Simulation summary

Within r²SCAN, Sn2PbSi in I-42d (-1% uniaxial strain parallel to [110]) is found to have a volume of 32.1 Å³/atom. MgCdSn2P2As2 in P1 (+3% uniaxial strain parallel to [100]) was studied in HSEsol, where its volume equals 26.1 Å³/atom. Within MS1, RbPBr6 in C2/m ((001) in-plane biaxial strain of +3%) is found to have a volume of 38.9 Å³/atom. Hf3S3Se2Te in P3m1 ((0001) in-plane biaxial strain of +2.25%) was studied in rev-vdW-DF2, where its volume equals 25.2 Å³/atom. Y2O2BrI in P4mm was studied in HSE06+D3(BJ), where its volume equals 20.9 Å³/atom. Within MACE-MPA-0 (machine-learned potential), HfZrRu2Sb2 in P-4m2 is found to have a volume of 21.1 Å³/atom. Within r²SCAN, KCuH2 in C2/m (+1% uniaxial strain parallel to [001]) is found to have a volume of 15.8 Å³/atom. Ir7Rh2 in P-31m was studied in MACE-MPA-0 (machine-learned potential), where its volume equals 14.3 Å³/atom. Rb2NaAgTiSe4 in C222 (at 8 gigapascals) was studied in SevenNet-l3i5 (machine-learned potential), where its volume equals 24.9 Å³/atom. Within PBEsol, MgGa in Cmmm is found to have a volume of 18.5 Å³/atom. When MgGa (I41/a) is measured, the volume is 19.16 Å³/atom (diffraction). VS2 in R3m (-1.2% uniaxial strain along [1-100]) was studied in rVV10, where its volume equals 17.7 Å³/atom. Within optB88-vdW, MnFe5 in F-43m (at 5 GPa) is found to have a volume of 11.7 Å³/atom. ScZr2N3 in P-3m1 was studied in HSE06, where its volume equals 11.7 Å³/atom. TaNbPt2Zn8 in C2/m was studied in r²SCAN, where its volume equals 14.7 Å³/atom. Sc4In3N7 in R-3m was studied in r²SCAN, where its volume equals 11.9 Å³/atom. Within MS0, Mg2ScGe in P4/mmm is found to have a volume of 19.6 Å³/atom.